[HSE06@PBE] InAl₂P₃ (No. 156), (112̄0) surface plane, 4.0 Å film: ionization potential = 6.29 eV
[PET-OMat-S (machine-learned potential)] ordered Cs₀.₅Rb₀.₅LaSi₄ (No. 5): volume = 24.3 Å³ per atom
[DFT (LDA)] hexagonal Na₃Sb, (0001) surface plane, 14.2 Å film: electron affinity = 2.53 eV [lab value: Na3Sb (P63/mmc): electron affinity = 2.1 eV]
[DFT-PBEsol] NaCuO₂ (No. 63), neutral O vacancy, 32-atom cell, from the pure elements: formation energy = 1.96 eV
[DFT (LDA)] Ge4Si (C2/m), (100) surface, 11.5 Å film, hydrogen-capped (remark: doubtful: it includes the strain energy of another functional's geometry): surface energy relative to the bulk and H2 molecules = 0.178 J/m²
[HSE06@PBE] BiSbTe3 (P21/m): theoretical band gap = 0.48 eV
[DFT-PBEsol] TiNb2MoSi8 (C222), neutral Si vacancy (next to 1 Mo, 3 Nb, 9 Si and 1 Ti), 24-atom cell: density of states within about 0.4 eV of the Fermi level = 0.381 states/eV per atom
[DFT (LDA)] anti-CdCl2-type Cs2O (R-3m), (11-20) surface, 8.2 Å film: theoretical band gap = 0.74 eV [lab value: Cs2O (R-3m): band gap = 2.1 eV (n-type, approximate)]
[DFT-PBE] Mg2CdZnO4 (P3m1): mean electron effective mass = 0.24 electron masses
[DFT-PBE] PdPtGe (Pm): density of states within about 0.4 eV of the Fermi level = 0.228 states/eV per atom
[rev-vdW-DF2] ordered Ta₀.₅Nb₀.₅SSe (No. 8), freestanding sheet, 2 layers: cleavage energy = 0.41 J/m²
[DFT-PBE] HfZrSe4 (I-4m2) (remark: doubtful: it includes the strain energy of another functional's geometry): formation energy = -1.18 eV per atom
[DFT-PBE] ordered Al₀.₇₅In₁.₂₅O₃ (No. 1) (remark: doubtful): hole mass (harmonic mean over directions) = 2.829 m_e
[PBE+D3(BJ)] 6H-CdI₂ (No. 164), freestanding sheet, 3 layers: mean distance to the nearest neighbour = 2.999 Å, height between the outermost atoms = 17.20 Å, mean spacing of the layers = 6.865 Å
[DFT-r2SCAN] MgO (No. 225), (110) surface plane, 9.0 Å film: theoretical band gap = 2.57 eV [lab value: bulk MgO (Fm-3m): band gap = 7.8 eV]
[vdW-DF] CoIrSi₄ (No. 123) (remark: doubtful: it includes the strain energy of another functional's geometry): formation energy = -0.24 eV per atom
[r2SCAN+rVV10] ordered InP₀.₇₅As₀.₂₅ (No. 166): density of states within about 0.4 eV of the Fermi level = 0.389 states/eV per atom
[DFT-PBEsol] ordered Ge₀.₅Si₂.₅N₄ (No. 166), C atom occupying a N lattice site (next to 4 Si), 1 in 16 (remark: doubtful): net spin moment of the cell = 0.371 μB, largest spin moment on one atom = 0.118 μB
[PBE+D3(BJ)] rock-salt KF, (110) surface plane, 5.6 Å film: electron affinity = 1.07 eV
[r2SCAN+D3(BJ)] ordered Hf₀.₅Zr₀.₅Se₁.₅Te₀.₅ (No. 6) (remark: doubtful: the average over energy may be far from the value at the Fermi level itself, and can even change the other way): density of states within about 0.4 eV of the Fermi level = 0.077 states/eV per atom
[DFT-PBEsol] InAu₃O₂ (No. 166), (0001) surface plane, 10.1 Å film: mean distance to the nearest neighbour = 2.079 Å, distance between the film's outermost nuclei = 8.369 Å, shortest distance between two atoms = 2.011 Å
[DFT (LDA)] ordered Sc₀.₇₅Al₀.₁₂₅In₀.₁₂₅N (No. 3) (remark: doubtful: it includes the strain energy of another functional's geometry): formation energy = -1.93 eV per atom
[DFT-PBE] MoNi (No. 123), (101) surface plane, 10.7 Å film (remark: doubtful: it includes the strain energy of another functional's geometry): surface energy = 2.24 J/m²
[DFT-PBEsol] Ta2W3CN4 (P-6m2): lattice constant a = 2.904 Å, lattice constant c = 14.30 Å
[DFT-PBE] Ga5AlAs6 (R3), neutral As-on-Al antisite, 48-atom cell: mean outward shift of the defect site's first shell of neighbours = 0.128 Å, largest shift of a host atom = 0.129 Å
[MS2] Sn₂GeC₃Si₄ (No. 8) (remark: doubtful: it includes the strain energy of another functional's geometry): energy of mixing from SnGe2Si2 and SnC2Si2 in the Cm structure = -93.16 meV/atom
[DFT-PBEsol] TiSi₂, film with its surfaces parallel to the (001) planes, about 7 Å thick, with V for the outermost Si: mean distance to the nearest neighbour = 2.509 Å, height between the outermost atoms = 5.694 Å, distance from a replaced site to the nearest atom of the rest of the film = 2.502 Å
[rVV10] PbO (No. 129), freestanding sheet, 2 layers: electron affinity = 2.57 eV
[DFT-r2SCAN] tetragonal Fe2B (I4/mcm): density of states within about 0.4 eV of the Fermi level = 0.468 states/eV per atom, spin polarisation near the Fermi level = -45.50 %, largest spin moment on one atom = 2.449 μB [lab value: ordered moment = 1.9 μB (tetragonal CuAl2-type, for Fe)]
[DFT-r2SCAN] ZnAl₂Se₄ (No. 82), Ge atom occupying an Al lattice site (site 2 of 2), 10% Ge: theoretical widest gap near the Fermi level = 1.366 eV, theoretical gap between filled and empty levels = 0.297 eV [lab value: undoped ZnAl2Se4 (I-4): band gap = 3.5 eV (single crystal, 298 K)]
[DFT-PBEsol] RbGdS2 (R-3m), (11-20) surface, 6.1 Å film: ionization potential = 4.00 eV
[DFT (LDA)] GaIn₂AsSb₂ (No. 156), neutral In vacancy (next to 3 As and 1 Sb), 24-atom cell, from the pure elements (remark: doubtful: it includes the strain energy of another functional's geometry): formation energy = 3.28 eV